Calculated properties

anticotunnite lithium oxide, P at the O position (P_O), 12.5% P-doped | HSE06 hybrid DFT | calculated widest gap in the density of states around EF 1.913 eV | calculated energy separation between the highest filled and lowest empty states 0.717 eV | total magnetic moment per cell 1 μB | maximum atom-resolved spin moment 0.326 μB; vs measured: undoped Li2O (Fm-3m): optical gap 6.6 eV (optical absorption)
orthorhombic Cu₂InAlO₄ in Pmma, Mg at the Cu position (Mg_Cu) (site 1 of 2), site fraction 1/8 | HSE06 hybrid DFT (remark: doubtful: a missing or small moment may come from starting with too little spin, or none) | calculated widest gap in the density of states around EF 1.696 eV | calculated energy separation between the highest filled and lowest empty states 0.000 eV
orthorhombic Ga₂STe₂ in Imm2, neutral S on the Te site (S_Te), 35 atoms per supercell | M11 | calculated widest gap in the density of states around EF 6.813 eV | calculated energy separation between the highest filled and lowest empty states 6.813 eV
monoclinic Hg₂Zn₂S₃Te in Pm, Br at the S position (Br_S) (site 3 of 6), site fraction 1/12 | HSE06 hybrid DFT | calculated widest gap in the density of states around EF 0.258 eV | calculated energy separation between the highest filled and lowest empty states 0.000 eV
KInCl3 in R-3, Pb substituting for In (site 2 of 2), 12.5% Pb | HSE06 hybrid DFT | calculated widest gap in the density of states around EF 2.479 eV | calculated energy separation between the highest filled and lowest empty states 0.000 eV
rhombohedral Nb₂Mo₂O₁₁ in R3̄m, vanadium at the Mo position, site fraction 1/4 | HSE06+D3(BJ) | calculated widest gap in the density of states around EF 2.811 eV | calculated energy separation between the highest filled and lowest empty states 0.000 eV | total magnetic moment per cell 1 μB | maximum atom-resolved spin moment 0.196 μB
clinopyroxene MgGeO3 in C2/c, Pb substituting for Mg (site 1 of 2), 25% Pb | PBEsol+D3 | calculated widest gap in the density of states around EF 2.420 eV | calculated energy separation between the highest filled and lowest empty states 2.420 eV; vs measured: undoped MgGeO3 (Pbca): optical gap 5.68 eV (polycrystal, 295 K, diffuse reflectance)
Li2Sn2Se3 in P-1 | HISS+SOC | calculated widest gap in the density of states around EF 0.394 eV | calculated energy separation between the highest filled and lowest empty states 0.394 eV
Ga2PSb in I-42d, Ge substituting for P, 1 in 10 | rev-vdW-DF2 | calculated widest gap in the density of states around EF 0.589 eV | calculated energy separation between the highest filled and lowest empty states 0.000 eV
stannite-type CZTS, Ti at the Sn position (Ti_Sn), site fraction 1/5 | GW (G₀W₀@r2SCAN) | calculated widest gap in the density of states around EF 0.995 eV | calculated energy separation between the highest filled and lowest empty states 0.995 eV
rhombohedral InGa₄P₅ in R3m, Zn at the Ga position (Zn_Ga) (site 2 of 4), 8.33% Zn-doped | revTPSS | calculated widest gap in the density of states around EF 1.324 eV | calculated energy separation between the highest filled and lowest empty states 0.000 eV
Pb7SSe4Te2 in C2/m, neutral Te vacancy, 42-atom cell | optB88-vdW | calculated widest gap in the density of states around EF 0.290 eV | calculated energy separation between the highest filled and lowest empty states 0.290 eV
monoclinic iron(III) niobate (FeNbO₄) in C2/m, F at the O position (F_O) (site 2 of 4), site fraction 1/24 | B3LYP (remark: not the ground state; doubtful) | calculated widest gap in the density of states around EF 1.431 eV; vs measured: undoped FeNbO4 (alloy, Pbcn): band gap 2.08 eV (photoelectrochemical spectral response)
trigonal Ga₃Al₃P₅Sb in P3m1 | HSE06 hybrid DFT | calculated widest gap in the density of states around EF 0.445 eV | calculated energy separation between the highest filled and lowest empty states 0.445 eV
monoclinic LiGaAs₂O₇ in C2 | HSE06 hybrid DFT | calculated widest gap in the density of states around EF 5.029 eV | calculated energy separation between the highest filled and lowest empty states 5.029 eV
stannite copper cadmium tin sulfide in I4̄2m | GW (G₀W₀@HSE06) (remark: doubtful) | calculated widest gap in the density of states around EF 0.694 eV; vs measured: band gap 1.37 eV
triclinic BiN₉ in P1̄ | DD-PBE0 | calculated widest gap in the density of states around EF 3.631 eV | calculated energy separation between the highest filled and lowest empty states 3.631 eV
rutile (titanium dioxide), Lu at the Ti position (Lu_Ti), site fraction 1/8 | r2SCAN meta-GGA | calculated widest gap in the density of states around EF 2.429 eV | calculated energy separation between the highest filled and lowest empty states 0.000 eV; vs measured: undoped TiO2 (rutile, P42/mnm): band gap 3.0 eV (direct)
monoclinic Cd₃Zn₃S₄Te₂ in Cm, neutral vacant Te site (Va_Te) (next to 1 Cd and 3 Zn), 36 atoms per supercell | r2SCAN meta-GGA | calculated widest gap in the density of states around EF 1.116 eV | calculated energy separation between the highest filled and lowest empty states 1.116 eV
monoclinic Cs₂AsTe₃ in P2₁/c, neutral Cs self-interstitial (Csᵢ), 24 atoms per supercell | HSE06 hybrid DFT | calculated widest gap in the density of states around EF 1.074 eV | calculated energy separation between the highest filled and lowest empty states 0.000 eV
monoclinic Ta₃V₃O₁₃ in Cm, S at the O position (S_O) (site 12 of 13), site fraction 1/26 | r2SCAN meta-GGA (remark: doubtful) | calculated widest gap in the density of states around EF 1.399 eV
rocksalt yttrium nitride, In at the Y position (In_Y), site fraction 1/16 | HSE06 hybrid DFT | calculated widest gap in the density of states around EF 1.366 eV | calculated energy separation between the highest filled and lowest empty states 1.366 eV; vs measured: undoped YN (Fm-3m): band gap 1.5 eV
tetragonal silica (SiO₂) in I4̄2d, Cd at the Si position (Cd_Si), site fraction 1/16 | rMS-RPBEl | calculated widest gap in the density of states around EF 5.096 eV | calculated energy separation between the highest filled and lowest empty states 0.000 eV; vs measured: undoped SiO2 (phase not stated): band gap 9.0 eV (indirect)
monoclinic Li₃SbNi₂O₆ in C2/m, neutral Li on the Ni site (Li_Ni), 36 atoms per supercell | HSE06 hybrid DFT (remark: doubtful) | calculated widest gap in the density of states around EF 2.023 eV
rhombohedral NaIn₂BiI₆ in R3, Br at the I position (Br_I) (site 1 of 2), 4.17% Br-doped | HISS (remark: doubtful: the k-mesh, or the interpolation on it, may be too coarse) | calculated widest gap in the density of states around EF 2.823 eV | calculated energy separation between the highest filled and lowest empty states 2.823 eV
Ca6SnO8 in Fm-3m | sX-LDA | calculated widest gap in the density of states around EF 4.459 eV | calculated energy separation between the highest filled and lowest empty states 4.459 eV
tetragonal In₃Ga₃Al₂P₈ in P4̄ | HSE06 hybrid DFT | calculated widest gap in the density of states around EF 2.345 eV | calculated energy separation between the highest filled and lowest empty states 2.345 eV
2H-barium nickelate | GW (G₀W₀@r2SCAN) | calculated widest gap in the density of states around EF 3.085 eV | calculated energy separation between the highest filled and lowest empty states 3.085 eV
hexagonal Ba₃AlN₃ in P6₃/m | r2SCAN meta-GGA | calculated widest gap in the density of states around EF 0.572 eV | calculated energy separation between the highest filled and lowest empty states 0.572 eV
cubic Ba₂YAuO₆ in Fm3̄m, neutral vacant O site (Va_O), 40 atoms per supercell | DD-RSH-CAM | calculated widest gap in the density of states around EF 3.585 eV | calculated energy separation between the highest filled and lowest empty states 3.585 eV
tetragonal MgTl₂SnS₄ in I4̄2m, Ti at the Sn position (Ti_Sn), site fraction 1/4 | DD-PBE0 | calculated widest gap in the density of states around EF 1.776 eV | calculated energy separation between the highest filled and lowest empty states 1.776 eV
tetragonal BiOBr in P4/nmm, neutral O vacancy, 24-atom cell | HSEsol | calculated widest gap in the density of states around EF 2.194 eV | calculated energy separation between the highest filled and lowest empty states 2.194 eV; vs measured: undoped BiOBr (P4/nmm): optical gap 2.64 eV (powder, indirect, diffuse reflectance Tauc plot)